- InGaAl2P4 in P3m1, neutral Li interstitial, 32-atom cell: GGA-PBEsol (remark: doubtful) net spin moment of the cell 0.473 μB, largest spin moment on one atom 0.014 μB
- IrRh2 in P-3m1, Ag substituting for Ir, under -1.6% of biaxial strain in the (0001) plane ({111} on the underlying cubic axes), 11.1% Ag: PW91 density of states within about 0.4 eV of the Fermi level 1.280 states/eV per atom
- orthorhombic BiSeCl in Pnma, no. 62, (010) surface plane, 8.3-Å-thick slab: MS2 electron affinity 3.83 eV
- Cs2ScInF6 in Fm-3m: GGA-PBE longitudinal speed of sound in a polycrystal 3.256 km/s, transverse speed of sound in a polycrystal 1.574 km/s, elastic Debye temperature 190.4 K
- orthorhombic W₂MoVS₈ in Pmm2, no. 25: PBE+D3(BJ) lattice constant a 3.150 Å, lattice constant b 11.91 Å, lattice constant c 5.461 Å
- 2H-SiGe, (11-20) surface plane, slab thickness 11.9 Å, H-passivated: r²SCAN calculated smallest direct gap 1.851 eV
- trigonal H₂P₂ZrO₆ in P-3m1, no. 164, isolated sheet, 2-layer slab: PBE+D3(BJ) height between the outermost atoms 11.51 Å, mean spacing of the layers 5.415 Å
- orthorhombic RhTe₂ in Pnnm, no. 58, (100) surface plane, 10.8-Å-thick slab: GGA-PBEsol mean distance to the nearest neighbour 2.571 Å, distance between the film's outermost nuclei 10.30 Å, shortest distance between two atoms 2.505 Å
- alpha-cristobalite SiO₂ in P4₁2₁2, no. 92, (100) surface plane, 5.1-Å-thick slab: BKS (force field) surface energy 1.91 J/m² [experiment: SiO2 (phase not stated): mean surface energy 0.287 J/m²]
- monoclinic Ga₃AlN₂P₂ in Cm, no. 8, (010) surface plane, 3.5-Å-thick slab: GGA-PBEsol ionization potential 5.81 eV
- L12 PtAu₃ in Pm-3m, no. 221, Zn-on-Pt substitution (Zn_Pt), substitution level 1/8: SCAN density of states within about 0.4 eV of the Fermi level 0.351 states/eV per atom
- MgZn4S3O2 in Imm2: r2SCAN+D3(BJ)-ATM hole mass (harmonic mean over directions) 0.547 m_e, energy of mixing from MgZn4O5 and MgZn4S5 in the Imm2 structure 65.33 meV/atom
- Ga₂TeSe, isolated sheet: GGA-PBEsol (remark: doubtful) electron affinity 3.66 eV
- CoNiAl2 in P4/mmm, (110) surface, 8.0 Å film: GGA-PBE (remark: doubtful: it includes the strain energy of another functional's geometry) surface energy 1.76 J/m²
- hexagonal WSeTe in P-6m2, no. 187, neutral W interstitial (Wᵢ), 24-atom supercell: rev-vdW-DF2 calculated gap between filled and empty levels 0.000 eV
- Zr₂AlC MAX phase, neutral Al monovacancy (V_Al), 32-atom supercell: r²SCAN mean outward shift of the defect site's first shell of neighbours -0.002 Å, largest shift of a host atom 0.189 Å
- L11 CoPt in R-3m, no. 166, (10-10) surface plane, 5.5-Å-thick slab: MEAM (force field) surface energy 2.42 J/m²
- monoclinic TiTaSi₄ in P2₁/m, no. 11, (010) surface plane, 7.1-Å-thick slab: LDA mean distance to the nearest neighbour 2.449 Å, distance between the film's outermost nuclei 5.559 Å, shortest distance between two atoms 2.353 Å
- Zn3InAlO6 in R3m, neutral O vacancy (site 3 of 6), 33-atom cell, from the pure elements: r²SCAN defect formation energy 4.81 eV
- orthorhombic CoNiPd₂Si₈ in Pmmm, no. 47: LDA density of states within about 0.4 eV of the Fermi level 0.283 states/eV per atom
- tetragonal CdHgSe₂ in P-4m2, no. 115: PET-OMat-S (machine-learned potential) bulk modulus 42 GPa
- rhombohedral Y₂Sc₂AlN₅ in R3m, no. 160, Ba-on-Y substitution (Ba_Y) (site 1 of 2), substitution level 1/6: BLYP (remark: doubtful: it includes the strain energy of another functional's geometry) substitution energy 2.57 eV
- ZrN in P63/mmc: MACE-MPA-0 (machine-learned potential) volume 12.6 Å³ per atom [experiment: ZrN (Fm-3m): volume 11.99 Å³/atom (diffraction)]
- Si₂CO₂, Ga-on-Si substitution (Ga_Si) in a sheet, substitution level 1/8: GGA-PBEsol height between the outermost atoms 4.091 Å, mean distance from the doped site to its 4 nearest neighbours 1.922 Å, change in area per atom 0.235 %
- tetragonal In₃Ga₂As₅ in I-4m2, no. 119: LAK calculated band gap 0.45 eV
- wurtzite AlN, (11-20) surface plane, 7.8-Å-thick slab: SCAN electron affinity 2.73 eV [experiment: AlN (P63mc): electron affinity 1.9 eV]
- rhombohedral LiAlSn₂O₆ in R3, no. 146, neutral Li antisite on the Sn site (Li_Sn) (site 1 of 2), relative to the pure elements, supercell of 40 atoms: PET-OMat-S (machine-learned potential) defect formation energy 4.58 eV
- cubic TiCoBi in F-43m, no. 216, (110) surface plane, 4.2-Å-thick slab: LDA ionization potential 4.35 eV
- monoclinic PtNi₆ in C2/m, no. 12, (100) surface plane, 15.0-Å-thick slab: GGA-PBE net moment 0.62 μB per atom
- FeB-type YNi in Pnma, (010) surface, 6.1 Å film: GGA-PBEsol density of states within about 0.2 eV of the Fermi level 0.667 states/eV per atom
- orthorhombic Ni₂Cu₃ in Immm, no. 71, (001) surface plane, 6.3-Å-thick slab: GGA-PBE work function 4.54 eV
- monoclinic AlCl₃ in C2/m, no. 12, isolated sheet, 2-layer slab: PBE+D3(BJ) cleavage energy 0.19 J/m²